Simulation summary

C26H8Br2F14N2O4 (space group P-1), at 0.5 GPa; r²SCAN+D3(BJ); volume: 10.9 Å3/atom; vs measured: C26H8Br2F14N2O4 (P-1) at ambient pressure: volume = 11.57 Å³/atom (100 K, diffraction)
Ta4Nb7 (space group P-1), -0.5% biaxial strain in the (001) plane; DFT-r2SCAN; maximum distance from Nb to its first-shell neighbors: 2.894 angstrom; strain perpendicular to the (001) plane: 0.698 %
triclinic C6H12CuN2O8 (space group P-1); r²SCAN+D3(BJ); enthalpy of formation: -0.61 eV atom⁻¹
orthorhombic CrRu2MgZn (space group Pmmn); DFT-PBEsol; enthalpy of formation: 0.02 eV atom⁻¹
hexagonal ZnPbGe4N2 (space group P-6m2); rVV10; density of electronic states g(E) within roughly 0.2 eV on either side of the Fermi level: 0.376 states/eV per atom
ZrNbCAs (space group P-3m1), P-3m1 order with 15% unlike pairs; DFT-r2SCAN (remark: doubtful); energy difference ΔE with respect to the P-3m1 arrangement having 10% dissimilar-atom pairs: 28.39 meV atom⁻¹
Ta3Ti2W3 (space group Immm), +1.6% uniaxial strain along [001]; HISS; calculated band gap Eg: 0.00 eV
monoclinic La2Fe2Al2C (space group C2/m); DFT-r2SCAN; density of electronic states g(E) within roughly 0.2 eV on either side of the Fermi level: 0.605 states/eV per atom
monoclinic MoMn3B4 (space group Pm); DFT-r2SCAN; density of electronic states g(E) within roughly 0.2 eV on either side of the Fermi level: 0.244 states/eV per atom; spin polarisation of the electronic states near the Fermi level: 10.92 %; maximum atom-resolved spin moment: 2.710 μB
GeSi13 (space group Cm), at 1 GPa; DFT-PBEsol; volume: 20.0 Å3/atom
trigonal Ba2EuSb2 (space group P-3m1); DFT-r2SCAN; elastic constant C44: 16.00 GPa; maximum atom-resolved spin moment: 6.617 μB; Hill-averaged Poisson ratio: 0.320; longitudinal acoustic velocity (polycrystalline average): 2.857 km/s; transverse elastic wave velocity in the polycrystal: 1.471 km/s; θD^el: 140.8 K
WMoIr2Co4 (space group Amm2), +1% biaxial strain in the (001) plane, other dimensions held; DFT-r2SCAN; net spin moment: 0.44 μB per atom